Computed values

When Tl₂SnCl₆ [Fm3̄m, cubic] (on the lattice of K2SnCl6) is calculated with DFT (PBE), the theoretical electronic band gap is 2.45 eV. We ran DFT (PBE) on BaPbO₃ [Imma, orthorhombic] (-1% uniaxial strain along [100]) (remark: doubtful: the gap is so narrow that the bands may be inverted) and found that its directional harmonic mean hole mass ⟨1/mh*⟩⁻¹ is 1.328 m_0. We ran DFT (PBEsol) on ordered Ba₀.₅Sr₀.₅TiO₃ [Pmm2, orthorhombic] (at 9 GPa) and found that its volume per atom is 11.6 A^3/atom. As measured, Sn (Fd-3m) has a Debye temperature of 210 K (gray, calorimetric, low-temperature limit). As measured, Sn (I41/amd) has a transverse speed of sound of 1.67 km/s (polycrystal, 295 K). As measured, Sn (bct, I41/amd) has a Vickers hardness of 5 kgf/mm² (annealed). As measured, Sn (white, I41/amd) has a longitudinal speed of sound of 3.3 km/s (298 K). We ran GFN1-xTB (tight binding) on α-Sn and found that its theoretical Vickers hardness (Hv, empirical model) is 2.668 GPa, its longitudinal sound speed in the polycrystalline material is 3.791 km s⁻¹, its polycrystalline transverse sound velocity is 1.757 km s⁻¹ and its Debye temperature from elastic constants is 181.1 K. We ran PET-MAD-S 1.6 (machine-learned potential) on Tl₄PbTe₃ [I4/mcm, tetragonal] (+0.75% biaxial strain in the (001) plane) and found that its E_strain is 0.612 meV atom⁻¹ and its direction-averaged in-plane stress σip (positive for tension) is 0.385 GPa. When ordered Hg₀.₂₅Cd₀.₇₅S₀.₅Se₀.₅ [P3m1, trigonal] (+3% biaxial strain in the (0001) plane, other dimensions held) is calculated with DFT (PBEsol), the lowest optical phonon frequency at Γ (imaginary shown as negative) is 24.32 cm^-1. Experiment gives unstrained ZnGeN2 (Pna21) a volume of 11.40 Å³/atom (diffraction). When ZnGeN₂ [R3m, rhombohedral] (-0.8% biaxial strain in the (0001) plane) is calculated with DFT (PBE), the volume per atom is 12.0 A^3/atom. We ran PBE+D3(BJ) on BiSbTe₃ [Pmc2₁, orthorhombic] (+0.8% biaxial strain in the (001) plane) and found that its largest Sb–ligand distance in the first coordination shell is 3.276 angstrom and its strain perpendicular to the (001) plane is -0.847 %.